Crystal & Space group & Functional & Atomic volume [Å3/atom] & lab value \\
\hline
cubic BaPt$_{4}$Cd & F$\bar{4}$3m, #216 & SCAN+rVV10 & 19 & - \\
BaZrS3 & Cmmm & r2SCAN & 26 & - \\
CaMgTl2Br5Cl & P1 & MACE-MPA-0 (machine-learned potential) & 32 & - \\
tetragonal La$_{3}$FeSb & P4mm, #99 & MACE-MPA-0 (machine-learned potential) & 29 & - \\
tetragonal InSb & P4$_{2}$/mnm, #136 & PBEsol & 37 & InSb (F-43m): volume = 34.12 Å³/atom (diffraction) \\
tetragonal In$_{4}$GeSb$_{2}$Te & I$\bar{4}$2m, #121 & PBEsol & 33 & - \\
orthorhombic Rb$_{2}$PtSe$_{2}$ & Immm, #71 & SevenNet-l3i5 (machine-learned potential) & 31 & - \\
LaCoAl4Ge2 & R-3m & SevenNet-l3i5 (machine-learned potential) & 20 & - \\